Simulation summary

formula	space group	case	functional	remark	result	observed
LiAg2SbSeS3	Pc	-	r²SCAN	-	high-frequency dielectric constant ε∞ (r2SCAN) 6.46	-
K3(O2)I	P4/mmm, No. 123	-	HSEsol	-	formation energy -1.26 eV/atom	-
IrTe2	Pnnm	-	vdW-DF-cx	-	V/N 24.1 A^3/atom	IrTe2 (C2): volume 23.77 Å³/atom (100 K, diffraction)
RhSn (20-21)	P-62m, No. 189	-	r²SCAN	-	E_surf 1.39 J/m²	-
Sc6Ti2O13	Amm2	-	r²SCAN	-	ε(0) 19.6	-
TaV3O6	R3, No. 146	-	r²SCAN+U+rVV10	-	V/N 10.7 A^3/atom	-
Ca2SiO3(CN2)	P-62m, No. 189	-	PBE0	-	formation energy -2.13 eV/atom	-
Cs4Zn2SnGeTe8	F222	-	r²SCAN+rVV10	-	κL along the highest-κ direction at 300 K (r2SCAN, BTE) 0.71 W/m-K	-
Hf2IrPtSnBi	Pmm2, No. 25	-	HSE	-	calculated smallest direct band-gap energy Eg,dir 1.04 eV	-
Al2H3F3	R32	(10-10) surface	r²SCAN	-	E_surf 0.77 J/m²	-
stibioclaudetite (SbAsO3)	P21/c	-	r²SCAN+D4	-	lowest zone-centre optical mode frequency 36 cm^-1; ω_max(Γ) with LO–TO splitting 814 cm^-1; total (electronic + ionic) dielectric constant normal to the layers 9.33	-
pilsenite (Bi4Te3)	R-3m, No. 166	-	r²SCAN+D4	-	D_calc 8.27 g/cc; energy above the convex hull of competing phases -6 meV per atom; electronic DOS g(EF) 0.02 per eV per atom	density 8.45 g/cm³ (pilsenite)
ordered Mg0.375Cd0.625Se2	P-1, No. 2	temperature: 300	Boltzmann equation in PET-MAD, on a structure that the potential relaxed and DFT didn't	-	average lattice thermal conductivity at 300 K from the Boltzmann transport equation with a machine-learned potential 1.46 W/m-K; average isotopically pure lattice thermal conductivity at 300 K (BTE, machine-learning potential) 1.47 W/m-K; mean relative phonon linewidth at 300 K (BTE, machine-learning potential) 3.02 %; ratio of coherences' conductivity κC to total lattice thermal conductivity at 300 K (Boltzmann equation, machine-learned force field) 16.15 %; proportion of heat-carrying phonon scattering due to 4-phonon interactions at 300 K (Peierls-Boltzmann equation, machine-learning force field) 8.0 %; phonon MFP at 50% of cumulative κL at 300 K from the Boltzmann transport equation with an MLIP 33.5 nm	-
AgCd3	Fm-3m, No. 225	-	r²SCAN	-	current spin polarization (I_maj − I_min)/(I_maj + I_min) 0.00 %; minimum directional plasma frequency 8.43 eV; max. eigenvalue of the ωp tensor 8.43 eV; ρλ product 12.0 10⁻¹⁶ Ω m²; ρ × λ (best axis) 12.0 10⁻¹⁶ Ω m²; worst-axis ρλ product 12.0 10⁻¹⁶ Ω m²	-
Be2Mn2Al3Rh5Se16 (101)	P2/m, No. 10	-	r²SCAN	may be polar	E_surf 0.72 J/m²	-
Cs4PbSi3	P-43n, No. 218	-	a fit to the RPA's screening (on r²SCAN's bands)	-	inverse range of the dielectric screening 1.06 Å⁻¹	-
BiInSe3	R3m, No. 160	-	strained cells' stresses (r²SCAN+rVV10)	-	longitudinal elastic modulus (AMSET input) 55 GPa	-
Dy2IrAg	Fm-3m, No. 225	-	r²SCAN	-	room-temperature resistivity 14.8 μΩ-cm	-
DyScS3 (001)	Pnma, No. 62	-	r²SCAN	-	E_surf 0.87 J/m²	-
VW2Mo2	C2/m, No. 12	-	Eliashberg theory (on r²SCAN's linear response, with PBEsol's spin-orbit correction)	-	r2SCAN electronic specific heat coefficient γ, including any spin-orbit correction 6.26 mJ/(mol K²); anisotropic Eliashberg Tc (r2SCAN, with any spin-orbit correction) 0.0 K; EPC constant λ (r2SCAN, SOC-corrected where applicable) 0.23; Tc from the isotropic Eliashberg equations using r2SCAN with any SOC correction applied 0.0 K; twice the first moment of the Eliashberg function α²F(ω) 150 meV²; r2SCAN logarithmically averaged phonon energy ħω_log, with the spin-orbit coupling correction if any 23.0 meV	-
TlTbTe2	R-3m	-	HSE	4f levels left out	calculated energy band gap 0.96 eV	-
Si2Te3	P6122	-	r²SCAN+rVV10	-	phonon mean free path at 50% cumulative lattice thermal conductivity at 300 K (BTE, r2SCAN) 12.0 nm; Γ_4ph/Γ_total of heat-carrying phonons at 300 K (r2SCAN, BTE) 18.3 %	-
MgWO4	C2/m	-	r²SCANh	-	ε(0) 6.6	MgWO4 (P2/c): static permittivity 18 (298 K, component eps11, 5-500 kHz)
SrRu2Rh2B4 (310)	P-4, No. 81	-	r²SCAN	-	E_surf 1.87 J/m²	-